First-principles data

PbZnS2 (P-6m2, No. 187), at a pressure of 1 GPa | rev-vdW-DF2 | computed lowest direct bandgap 0.993 eV
2H-SiC, -1.5% [0001] uniaxial strain | DFT-LDA | computed lowest direct bandgap 3.776 eV [experimental value: unstrained SiC (3C, F-43m): smallest direct gap 6.0 eV (298 K)]
In3GaP4 (P-4m2, No. 115), (001) biaxial strain, ε = +1.6% | GW (G0W0@PBE) | computed lowest direct bandgap 0.910 eV [experimental value: In0.75Ga0.25P (P63mc): band gap 1.6 eV (nanostructure, 10 K, photoluminescence assigned to band-to-band emission)]
Ge2Si (I-4m2, No. 119), (110) biaxial strain, ε = +1% | GLLB-SC | computed lowest direct bandgap 0.791 eV
NbBr4 (C2/m, No. 12), (100) biaxial strain, ε = +3% | r2SCAN+D3(BJ) | computed lowest direct bandgap 1.035 eV
antifluorite Mg2Ge (Fm-3m, No. 225) | HSE06 hybrid DFT | computed lowest direct bandgap 1.771 eV [experimental value: smallest direct gap 1.64 eV (antifluorite, E0 transition at k = 0, tentative assignment, electroreflectance)]
InS (R3m, No. 160) | DFT-LDA | computed lowest direct bandgap 0.666 eV [experimental value: InS (β, orthorhombic): smallest direct gap 2.58 eV]
Cd4SSeTe2 (P3m1, No. 156), under biaxial strain of +1.5% in the (0001) plane, other dimensions fixed | HSE06@PBE | computed lowest direct bandgap 0.822 eV
Ge2CO2 (I-4m2, No. 119), (001) biaxial strain, ε = -0.5% | PBE0@PBE | computed lowest direct bandgap 3.514 eV
SnSSe, ultrathin sheet, in-plane strain: -2%, biaxial | HSE06@PBE | computed lowest direct bandgap 2.158 eV
PbLaAlO4 (I4mm, No. 107) | HSE06@PBE | computed lowest direct bandgap 3.350 eV
GeSi9 (Cm, No. 8), keeping the SnSi9 lattice | DFT (PBE) | computed lowest direct bandgap 1.000 eV
Mg2SnGeO6 (R3) | PBE+D3(BJ) | computed lowest direct bandgap 2.263 eV
cubic PbZrO3 | DFT (PBEsol) | computed lowest direct bandgap 2.371 eV
wurtzite ZnO (P63mc) | PW91 | computed lowest direct bandgap 0.964 eV [experimental value: band gap 3.2 eV (wurtzite)]
K3RbSeTe4 (Imm2, No. 44), (001) biaxial strain, ε = -1.5% | HSE06 hybrid DFT | computed lowest direct bandgap 1.170 eV
2H-PbI2 (P-3m1, No. 164) | GW (G0W0@LDA) | computed lowest direct bandgap 3.116 eV [experimental value: band gap 2.32 eV (hexagonal, 298 K)]
GaIn3N4 (P-43m, No. 215) | HSE06 hybrid DFT | computed lowest direct bandgap 0.800 eV
In3Se2S, ultrathin sheet, in-plane strain: +1.5%, biaxial | rSCAN | computed lowest direct bandgap 1.790 eV
SnGeSi2O8 (Cmm2), -3% biaxial strain in the (001) plane | optB86b-vdW | computed lowest direct bandgap 2.950 eV
MgZnO2 (R3m), -1.2% biaxial strain in the (0001) plane | PBE0@PBE | computed lowest direct bandgap 4.217 eV [experimental value: MgZnO2 (alloy, P63mc): band gap 4.5 eV (film)]
SnGeO4 (I41md, No. 109), (001) biaxial strain, ε = +1.5% | r2SCAN meta-GGA | computed lowest direct bandgap 1.643 eV
In2AlN3 (R3, No. 146) | HSE06@PBE | computed lowest direct bandgap 1.663 eV
ScInGa2O6 (P-3m1, No. 164), (0001) biaxial strain, ε = -2% | HSE06 hybrid DFT | computed lowest direct bandgap 4.119 eV